Simulation summary

formula; space group; system; theory; average volume per atom [A^3/atom]; experiment
Ti2TaSi3; Pmmm; -; MACE-MPA-0 (machine-learned potential); 14.6; -
InB2P2Sb; P3m1; -; r²SCAN; 18.3; -
2H-SiGe; -; -; AM05; 21.5; -
tetragonal Y3PdGa2; No. 123; -; PBEsol; 21.6; -
cubic HfCo2Ga; No. 225; -; PET-OMat-S (machine-learned potential); 13.6; -
LiSi2P3; Imm2; -; rev-vdW-DF2; 19.2; -
monoclinic Rb2Zn2OS2; No. 12; -; MACE-MPA-0 (machine-learned potential); 23.0; -
tetragonal Mo3GeSi2; No. 123; -; PBEsol; 14.1; -
Sr3BiBr3; Pm-3m; -; r²SCAN; 38.8; -
Cd2SnSiAs4; I-4; -; r²SCAN; 26.1; -
tetragonal Ti2Au3; No. 129; -; PBEsol; 16.4; -
monoclinic MgZnCd2Te4; No. 8; -1.5% biaxial strain in the (010) plane; PBEsol; 31.8; -
Cd2Mg3ZnS6; P1; -; MACE-MPA-0 (machine-learned potential); 23.6; -
tetragonal Pd4AgAl5; No. 123; -; HSE03; 14.7; -
LiIn2PS2; I-4m2; -; GAM; 24.6; -
CdZnSc4O8; F-43m; -; PBEsol; 12.3; -
tetragonal Y2TeSe; No. 99; -; HSE06; 26.5; -
Y2SnGe; Pm; -; rev-vdW-DF2; 24.9; -
orthorhombic In2NAs; No. 26; -; r2SCAN-L; 21.5; -
LuAsTe; P4/nmm; -; PBEsol; 23.0; -
tetragonal Ir2PtNi; No. 119; +1.5% biaxial strain in the (001) plane; r²SCAN; 13.8; -
monoclinic Al2SSe2; No. 9; -; PET-OMAD-S (machine-learned potential); 23.6; -
trigonal HfSn2S5Se; No. 156; -; r2SCAN+D3(BJ)+SOC; 23.3; -
wurtzite cadmium sulphide; No. 186; +1% uniaxial strain along [1-100]; PBEsol; 24.9; unstrained CdS (P63mc): volume 25.12 Å³/atom (diffraction)
tetragonal Cd2SnGeP4; No. 82; -; PBEsol; 23.6; -
tetragonal HfZr3Mo4N4; No. 107; -; PBEsol; 13.1; -
herzenbergite (tin monosulfide); -; -; PET-OMat-S (machine-learned potential); 25.7; volume 24.31 Å³/atom (diffraction)
rhombohedral Mg2NiCu3; No. 166; -; EAM (force field); 15.1; -
orthorhombic strontium orthostannate (Sr2SnO4); No. 64; at 5 GPa; r2SCANh+SOC; 14.2; -
tetragonal HfRuNiSi2; No. 119; -; HSE06; 14.2; -
rhombohedral Pb4PtS4Se; No. 166; -; OFR2; 23.8; -
tetragonal LiMg2AlSe4; No. 82; -; PET-MAD-S 1.6 (machine-learned potential); 24.6; -